DFT results

Formula	Symmetry	Method	Volume per atom [A^3/atom]	experiment
cubic ordered ZnSe0.25S0.75	P-43m	LDA	19.4	-
Ba4Se3S	Pm-3m	PBE	36.0	-
tetragonal AlTa	P4/mmm	SevenNet-l3i5 (machine-learned potential)	16.8	-
tetragonal AuNa2	I4/mcm	PBE	25.8	volume = 25.31 Å³/atom (diffraction)
tetragonal InNi2Mg	I4/mmm	PBEsol	14.2	-
orthorhombic BAl2InSb2As2	Amm2	r2SCAN	24.7	-
orthorhombic ordered Cd0.75Zn0.25S	Amm2	PBEsol	23.3	-
TiNbSi2	Cmmm	PET-OMAD-S (machine-learned potential)	15.0	-